DFT results

Na2CaPuBr8 (P2/m); r2SCAN+rVV10; V/N 32.0 A^3/atom
CoNbS2 (P21/c); r²SCAN; V/N 15.5 A^3/atom
C18H17Cl2NO5 (P1); r2SCAN+rVV10; V/N 10.1 A^3/atom [measured: volume 10.88 Å³/atom (296 K, diffraction)]
RbZn2NpCl8 (R-3); r2SCAN+U; V/N 28.4 A^3/atom
NaNF (P21/c); r²SCAN; V/N 14.6 A^3/atom
strontium mononitride (C2/m); r²SCAN; V/N 21.4 A^3/atom
Yb3Ir3Ga8 (Immm); r²SCAN; V/N 17.8 A^3/atom
TiSnS4 (P2/m); r2SCAN+rVV10; V/N 21.4 A^3/atom
NaCuMgSe2 (P2/c); r²SCAN; V/N 23.6 A^3/atom
Cs3LiCe2Te6 (C2/m); r2SCAN+rVV10; V/N 39.7 A^3/atom
K3ErSi2O7 (P63/mcm); r²SCAN; V/N 15.2 A^3/atom [measured: volume 15.31 Å³/atom (diffraction)]
Ti6C4P (Cmcm); r²SCAN; V/N 11.6 A^3/atom
fcc Pr (Fm-3m); r²SCAN; V/N 36.7 A^3/atom [measured: volume 34.37 Å³/atom (diffraction)]
Au14GaSb (Amm2); r²SCAN; V/N 18.2 A^3/atom
Ba2ThZrS6 (P21/c); r2SCAN+rVV10; V/N 27.2 A^3/atom
La2Ru2Ge (C2/c); r²SCAN; V/N 21.9 A^3/atom
Y4GeSiTe2 (P2/m); r2SCAN+rVV10; V/N 27.3 A^3/atom
La2Co3CuAs4 (P-4m2); r²SCAN; V/N 17.2 A^3/atom
Ti2TaNb (Cmcm); r²SCAN; V/N 17.7 A^3/atom
Pt4Si (P4/nmm); r²SCAN; V/N 15.4 A^3/atom
LaPd3PtB (P6/mmm); r²SCAN; V/N 16.5 A^3/atom
Ni5Cu2Zn2 (C2/m); r²SCAN; V/N 11.1 A^3/atom
Ba3Zn4Ge2 (C2/m); r²SCAN; V/N 27.9 A^3/atom
MnNiAs (Pnma); r²SCAN; V/N 13.9 A^3/atom
Yb3Cu3(TeO3)4Cl6 (P2/c); r2SCAN+rVV10; V/N 16.5 A^3/atom
NaLiNpO4 (Imma); r²SCAN; V/N 13.3 A^3/atom
MgRh4ZnAl2 (P4/mmm); r²SCAN; V/N 13.5 A^3/atom
Mn3GeN (Pm-3m); r²SCAN; V/N 12.8 A^3/atom
CsPbNpCl6 (Imma); r2SCAN+U; V/N 42.3 A^3/atom
Sr3Cu4Ag2 (C2/m); r²SCAN; V/N 23.6 A^3/atom
Pr2Mn3Sb4S12 (P-1); r²SCAN; V/N 22.6 A^3/atom [measured: Pr2Mn3Sb4S12 (C2/m): volume 22.34 Å³/atom (293 K, diffraction)]
LaPd2BiAs (P4/nmm); r²SCAN; V/N 22.3 A^3/atom